Within AM05, trigonal LaScO3 (lanthanum scandate) (#164) (constrained to the LaYO3 lattice) is found to have an electron effective mass of 1.70 m_e. monoclinic HfZrO4 (HZO) (#7) (biaxially strained by -4.5% in the (001) plane, cell otherwise fixed) was studied in BLYP (remark: doubtful), where its hole mass (harmonic mean over directions) equals 1.287 m_e. Within MACE-MPA-0 (machine-learned potential), trigonal Al3Ga2InAs6 (#157) is found to have a formation energy of -0.39 eV/atom. Within SevenNet-0 (machine-learned potential), RuAu4 (R-3m) is found to have an elastic constant C44 of 11.12 GPa, a Poisson's ratio (Hill average) of 0.411, a longitudinal speed of sound in a polycrystal of 3.015 km/s, a transverse speed of sound in a polycrystal of 1.173 km/s and an elastic Debye temperature of 153.7 K. tetragonal Ta2SrLi2O7 (#139) was studied in GGA-PBE, where its volume equals 12.2 Å³/atom. Experimentally, it has a volume of 11.83 Å³/atom (diffraction). orthorhombic PbCaO2 (#51) was studied in GGA-PBEsol, where its density equals 7.292 g/cm³, its mean distance to the nearest neighbour equals 2.309 Å, its lattice constant a equals 4.853 Å, its lattice constant b equals 4.932 Å, its lattice constant c equals 5.314 Å and its mean distance from the Ca site to its 6 nearest neighbours equals 2.522 Å. tetragonal Cu2NbYSi4 (#99) was studied in LDA, where its density of states within about 0.2 eV of the Fermi level equals 0.302 states/eV per atom. Within rev-vdW-DF2, monoclinic PdSe2O5 (#15) (shear strain of +2.25% between the [001] and [010] directions) is found to have an energy relative to the unstrained cell of 0.564 meV/atom and a shear stress of 0.553 GPa.